crystal & symmetry & experiment & theory & volume [Å³/atom] \\
\hline
Ca$_{2}$N (calcium nitride) & R-3m, No. 166 & volume = 24.02 Å³/atom (298 K, diffraction) & PET-MAD-S 1.6 (machine-learned potential) & 23.8 \\